In3AlAs2Sb2 [#156] | DFT-r2SCAN | unit-cell edge length a 4.389 Å | cell parameter along the c axis 14.52 Å | density 5.245 g/cc | ⟨d_NN⟩ 2.648 Å
YNi3Cu2 [#191], +1.5% equibiaxial strain in (0001), other strain components zero | MACE-MPA-0 (machine-learned potential) (remark: without LO-TO splitting) | maximum zone-center phonon frequency (no LO-TO splitting) 269 cm^-1
Ba2OsInO6 [#225] | PBEsol+SOC (remark: not the ground state) | highest spin magnetic moment among all atomic sites 1.738 Bohr magnetons | maximum absolute local orbital moment 0.144 Bohr magnetons
In5N2PSbAs [Cm] | HSE03 | density of states N(E) averaged over approximately E_F ± 0.4 eV 0.069 states/eV per atom | formation energy referenced to the Cm phases of In5N2PAs2 and In5N2PSb2 0.170 meV/atom
MnNi3Ga2 [#164] | DFT (LDA) (remark: doubtful: it includes the strain energy of another functional's geometry) | ΔE_f -0.3 eV per atom
LiScC [#216] | DFT-HSE06 | electron band mass 0.68 m0
TiNbMoCu [#216], (001) plane strained biaxially by +0.5% | DFT-HSE06 | density of states N(E) averaged over approximately E_F ± 0.2 eV 0.760 states/eV per atom | ⟨v_F⟩ 4.143 10⁵ m/s | strain energy 0.379 meV/atom | direction-averaged in-plane stress σ_ip (positive for tension) 0.907 GPa
Cu6Zn2N [#225] | HISS | density of states N(E) averaged over approximately E_F ± 0.2 eV 0.265 states/eV per atom
ZrWMo [I4mm] | DFT-PBEsol | bulk resistivity at room temperature 9 uOhm cm
Ge2C [I-4m2] | optB86b-vdW | volume 15 Å³/atom
Sn2Si3 [Cm] | DFT-HSE06 | ΔE_f 0.1 eV per atom
KSnS3 [#2] | DFT-r2SCAN | electron band mass 0.71 m0
CaNi3Al2 [#191], pressurized to 2 GPa | vdW-DF3-opt1 (remark: doubtful) | density of states N(E) averaged over approximately E_F ± 0.2 eV 0.386 states/eV per atom
Bi2ScAlO6 [R3] | DFT-HSE06 | volume 12 Å³/atom
GaAlN2 [#8] | DFT-PBEsol | lowest Γ-point phonon frequency excluding acoustic modes (imaginary reported as negative) 152.0 cm^-1 | ⟨ε_∞⟩ 5.169 | long-wavelength index of refraction (isotropic average) 2.274 [experiment: Al0.5Ga0.5N (alloy, P63mc): electronic permittivity = 4.4 (film, in the basal plane, infrared ellipsometry)]
CdSiN2 [#119] | rev-vdW-DF2 | ΔE_f 0.4 eV per atom
GeSi2C3 [#8], (001) plane strained biaxially by +1% | DFT-HSE06 | calculated lowest direct bandgap 2.579 eV
SrPtGa2 [R-3m] | PET-OMat-S (machine-learned potential) | volume 23 Å³/atom
Mg2HgZnTe4 [#25] | DFT-HSE06 | calculated lowest direct bandgap 1.812 eV
CeSnO4 [#129], 2:2 superlattice | DFT (LDA) | ΔE_f -2.8 eV per atom
HfNb2O4 [#141] | DFT-HSE06 (remark: doubtful: this method may have relaxed the cell to another structure than the given one) | ΔE_f -2.3 eV per atom
GeSi7C2 [#160], (0001) plane strained biaxially by -2% | DFT-PBEsol | volume 16 Å³/atom
GaCu3 [Pm-3m] | DFT-r2SCAN | calculated E_g 0.0 eV
RbIO3 [#31], using the CsIO3 cell parameters | SCAN | calculated lowest direct bandgap 3.582 eV [experiment: unstrained RbIO3 (R3m): band gap = 4.0 eV (powder)]